Calculated properties

HSE06 hybrid DFT gives defect chalcopyrite cadmium indium telluride (I-4, no. 82) a volume of 36 Å³ per atom. As measured, it has a volume of 34.10 Å³/atom (diffraction).
HSE06, corrected for spin-orbit coupling predicts that PbBrF (P4/nmm) has a formation energy of -1.6 eV per atom.
r2SCAN meta-GGA gives BN (F-43m) an electronic permittivity of 4.47. In the lab, it shows an electronic permittivity of 4.5 (zincblende).
revPBE+D3 gives CsBi3Se5 (Pnma, no. 62) a formation energy of -0.6 eV per atom.
vdW-DF2 gives chalcopyrite CuInSe2 (I-42d) an isotropic shear modulus of 17.7 GPa, an isotropic Young's modulus of 46.7 GPa, an isotropic Poisson's ratio of 0.316, an elastic constant C11 of 56.0 GPa, an elastic constant C12 of 35.3 GPa and an elastic constant C13 of 35.1 GPa. In the lab, CuInSe2 (I-42d) shows a shear modulus of 21.81 GPa (polycrystal, 295 K, from pulse-echo speeds of sound), a Young's modulus of 68.8 GPa (chalcopyrite, ultrasound) and a Poisson's ratio of 0.35 (polycrystal, 295 K, from pulse-echo speeds of sound).
RPA gives full-Heusler Ru2TiSn (structure from r2SCAN relaxation) a cohesive energy of 5.93 eV per atom.
r2SCAN+rVV10 gives BiTeI (bismuth telluride iodide) (P3m1, no. 156) an electronic permittivity of 10.6. In the lab, it shows an electronic permittivity of 19 (in the basal plane).
vdW-DF3-opt2 predicts that CoCO3 (cobalt(II) carbonate) (R-3c, no. 167) has a theoretical band gap of 0.3 eV.
PBE0 predicts that NbFeSb (F-43m) has a lattice constant a of 5.880 Å. Experiment gives NbFeSb (F-43m) a = 5.953 Å (polycrystal, X-ray diffraction).
HSEsol gives EuPd2Si2 (I4/mmm, no. 139) a lattice constant a of 4.225 Å and a lattice constant c of 9.831 Å. In the lab, EuPd2Si2 (I4/mmm) shows a = 4.242, c = 9.88 Å (295 K, synchrotron powder X-ray diffraction).
PET-MAD (a learned potential that was trained on r2SCAN), at its own relaxed structure and not DFT's gives B2 HfRu a volume of 17 Å³ per atom. In the lab, HfRu (Pm-3m) shows a volume of 16.77 Å³/atom (diffraction).
DFT (PBEsol) predicts that Nb2C (niobium subcarbide) (Pnma, no. 62) has a formation energy of -0.6 eV per atom. As measured, Nb2C (Mo2C type, hexagonal, P63/mmc) has a formation enthalpy of -190 kJ/mol (298 K).